GW (G0W0 from PBE) run on tetragonal zirconium dioxide, ε = +3.6% along [110], all other strain components zero finished: theoretical minimum direct band gap = 5.258 eV; vs experiment: ZrO2 (tetragonal, P42/nmc): smallest direct gap 5.87 eV (film, nanostructure, 5 nm layers in Al2O3 nanolaminate, Al2O3 absorption subtracted, optical transmission and reflection)
GW (G0W0 from LDA) run on CsPbBr2Cl (P4/mmm, no. 123) finished: theoretical minimum direct band gap = 2.765 eV; vs experiment: CsPbBr2Cl (alloy, Pnma): band gap 2.59 eV
PBEsol run on ScGa2AlO6 (R3, no. 146), keeping the ScIn2AlO6 lattice finished: theoretical minimum direct band gap = 2.889 eV
GW (G0W0 from PBEsol) run on magnesium titanate (P4mm, no. 99) finished: theoretical minimum direct band gap = 5.096 eV; vs experiment: MgTiO3 (geikielite, R-3): band gap 3.7 eV
PBEsol run on ordered PbS0.5Se0.5 (Pmm2, no. 25) (remark: doubtful: the gap is so narrow that the bands may be crossed or inverted) finished: theoretical minimum direct band gap = 0.065 eV; vs experiment: PbS0.5Se0.5 (alloy, Fm-3m): band gap 0.33 eV (300 K)
HSE06 run on PZT 50/50 (I4mm, no. 107), -2.4% (001) biaxial strain finished: theoretical minimum direct band gap = 3.897 eV
HSE06 run on SiWO5 (I4mm, no. 107), at p = 9 GPa finished: theoretical minimum direct band gap = 3.264 eV
PBE0@PBE run on ZnSnO2 (P4mm, no. 99) finished: theoretical minimum direct band gap = 3.195 eV
PBEsol run on Ga2Al2PAs3 (P-4m2, no. 115), +1% (001) biaxial strain, out-of-plane dimension fixed finished: theoretical minimum direct band gap = 1.065 eV
HSE06@PBE run on TaNbO5 (C2/m, no. 12), at p = 2 GPa finished: theoretical minimum direct band gap = 3.734 eV
RPBE run on GeSi5C6 (P31m) finished: theoretical minimum direct band gap = 2.456 eV
HSE06@PBE run on SnGe2SiO8 (Cmmm, no. 65) finished: theoretical minimum direct band gap = 3.663 eV
PBE0 run on Ca2BiTaO6 (I4/m, no. 87) finished: theoretical minimum direct band gap = 4.225 eV
HSE06@PBE run on SiGeN2F2 (Cmmm, no. 65), at p = 6 GPa finished: theoretical minimum direct band gap = 2.965 eV
PBE run on copper(I) selenide (Pn-3m, no. 224) finished: theoretical minimum direct band gap = 1.531 eV; vs experiment: Cu2Se (α, Fm-3m): band gap 1.25 eV
PBE run on PbZnSSe (Pmm2, no. 25) finished: theoretical minimum direct band gap = 1.326 eV